LDA predicts that monoclinic Ge2SiN4 (space group P2_1/m, #11) (+2% biaxial strain in the (001) plane) (remark: doubtful) has an energy difference ΔE with respect to the unstrained lattice of 10.84 meV/atom.
PBE predicts that WS3 (space group P6/mmm) (at 6 GPa) has a mean density of states in a window of roughly ±0.4 eV centred on EF of 0.525 states/eV per atom.
r2SCAN gives hexagonal GeV4O7 (space group P6_3, #173) a largest atomic spin magnetic moment of 2.410 μ_B.
PBE+D3(BJ) predicts that nevskite (bismuth monoselenide) (space group P-3m1, #164) (+0.5% biaxial strain in the (0001) plane) has an energy difference ΔE with respect to the unstrained lattice of 0.335 meV/atom and a mean in-plane normal stress in the tension-positive convention of 0.379 GPa.
PBEsol gives tetragonal BaPbZr2O6 (space group I4mm, #107) (+0.5% uniaxial strain along [100]) an energy difference ΔE with respect to the unstrained lattice of 0.189 meV/atom and a longitudinal stress in uniaxial tension (+) or compression (−) of 1.012 GPa.
SevenNet-l3i5 (machine-learned potential) predicts that cubic BiPb2TaO6 (space group Fm-3m, #225) has a minimum optical phonon frequency ω_min at the Γ point (imaginary modes negative) of -203.5 1/cm.
PBE+D3(BJ) gives trigonal selenium (Se) (space group P3_121, #152) a unit cell dimension a of 4.060 Å, a c of 5.136 Å, a density of 5.367 g/cm^3, an average nearest-neighbour interatomic distance of 2.445 Å and a shortest Se–X distance (X any atom) of 2.445 Å. Experimentally, Se (P3121) has a = 4.366, c = 4.954 Å (γ, A8, 298 K) and a density of 4.809 g/cm³ (gray, 298 K).
PBE gives fluorite-type nickel disilicide (+2% biaxial strain in the (111) plane) (remark: without LO-TO splitting) a highest optical phonon frequency at Γ of 315 1/cm.
PBEsol gives CdSnHg2Se4 (space group Pmmm) (-4.5% biaxial strain in the (001) plane, other dimensions held) an average nearest-neighbour interatomic distance of 2.732 Å, a d_min(Se–first shell) of 2.732 Å and a longest Se–X distance (X = first-shell neighbor) of 2.830 Å.
PET-OMat-S (machine-learned potential) gives AgAu4Sn (space group P-6m2) a ΔEf of -0.04 eV per atom.
PBEsol predicts that hexagonal In2GaAlS6 (space group P-6m2, #187) (remark: without LO-TO splitting) has a highest optical phonon frequency at Γ of 443 1/cm.
r2SCAN+rVV10 gives CdI2-type germanium diselenide (on the lattice of SnSe2) (remark: doubtful) a mean density of states in a window of roughly ±0.2 eV centred on EF of 0.247 states/eV per atom.
PBEsol predicts that orthorhombic Fe7Pt (space group Cmmm, #65) has a mean atomic volume of 11.9 Å3/atom.
vdW-DF-cx gives monoclinic ordered PdGe0.5Si0.5 (space group P2_1, #4) (on the lattice of Ni2GeSi) a mean density of states in a window of roughly ±0.2 eV centred on EF of 0.245 states/eV per atom.
PET-MAD-S 1.6+D3(BJ) (machine-learned potential) predicts that hexagonal Y5AlAs6 (space group P-6m2, #187) has a mean atomic volume of 28.8 Å3/atom.
LDA+U gives rhombohedral Mn2ZrTiO6 (space group R3, #146) (+1.2% biaxial strain in the (0001) plane) (remark: not the ground state) a largest atomic spin magnetic moment of 4.584 μ_B.
PBE predicts that trigonal Ag5Pb2O6 (space group P-31m, #162) (-1.2% uniaxial strain along [0001]) has a unit cell dimension a of 6.085 Å, a c of 6.424 Å, a density of 8.461 g/cm^3, an average nearest-neighbour interatomic distance of 2.175 Å, a d_min(Ag–first shell) of 2.118 Å and a longest Ag–X distance (X = first-shell neighbor) of 2.326 Å. In the lab, unstrained Ag5Pb2O6 (hexagonal layered, Kagome silver layers, P-31m) shows a = 5.932, c = 6.41 Å (powder, diffraction).
PBEsol predicts that orthorhombic ordered Ta0.5Nb0.5Sb (space group Imm2, #44) (remark: without LO-TO splitting) has a highest optical phonon frequency at Γ of 238 1/cm.
PBE+D3(BJ) gives hexagonal ordered GaSe0.5S0.5 (space group P6_3mc, #186) (+1.5% biaxial strain in the (0001) plane) a minimum optical phonon frequency ω_min at the Γ point (imaginary modes negative) of 23.23 1/cm.
HSE06 predicts that orthorhombic CuGaAsCl (space group I2_12_12_1, #24) (-2.4% biaxial strain in the (100) plane) has a calculated Eg (direct) of 1.482 eV.
PBEsol predicts that rhombohedral NaCuBr2 (space group R-3m, #166) (remark: doubtful) has a direction-averaged hole mass mh (harmonic mean) of 1.382 mₑ.
PBE gives monoclinic PdCd2Al (space group Pm, #6) (remark: doubtful: it includes the strain energy of another functional's geometry) a ΔEf of -0.26 eV per atom.
PBEsol gives monoclinic CdAl4O7 (space group C2/c, #15) a mean atomic volume of 12.2 Å3/atom.
PBE gives trigonal Pb2ZnS3 (space group P-3m1, #164) a ΔEf of -0.47 eV per atom.
PBE predicts that berlinite AlPO4 (space group P3121) (+2% biaxial strain in the (0001) plane, other dimensions held) has an energy difference ΔE with respect to the unstrained lattice of 1.886 meV/atom and a mean in-plane normal stress in the tension-positive convention of 1.252 GPa.
PBE gives monoclinic RuRhAl2 (space group P2/m, #10) (P2/m order) a mean atomic volume of 13.6 Å3/atom.
LDA gives tetragonal AsGa2AlN4 (space group P-42m, #111) (remark: doubtful: it includes the strain energy of another functional's geometry) a ΔEf of -0.43 eV per atom.
GFN1-xTB (tight binding) predicts that rhombohedral cadmium gallate (CdGa2O4) (space group R3m, #160) (+1.5% shear strain between [1-100] and [0001]) has an energy difference ΔE with respect to the unstrained lattice of 1.287 meV/atom and a shear stress of 0.161 GPa.
PET-OMat-S (machine-learned potential) gives GaAl4As5 (space group R3m) (+0.5% biaxial strain in the (11-20) plane) an energy difference ΔE with respect to the unstrained lattice of 0.539 meV/atom and a mean in-plane normal stress in the tension-positive convention of 0.712 GPa.
GFN1-xTB (tight binding) gives B2NP (space group R3m) (+1.6% uniaxial strain along [0001]) a calculated Eg of 1.26 eV.
PBEsol gives orthorhombic VW3Si4 (space group Pmm2, #25) a mean atomic volume of 14.3 Å3/atom.
rev-vdW-DF2 predicts that alpha-lead(II) oxide (space group P4/nmm, #129) (+0.75% biaxial strain in the (001) plane) has a mean atomic volume of 20.5 Å3/atom. In experiments on unstrained PbO (P4/nmm), the volume is 19.64 Å³/atom (diffraction).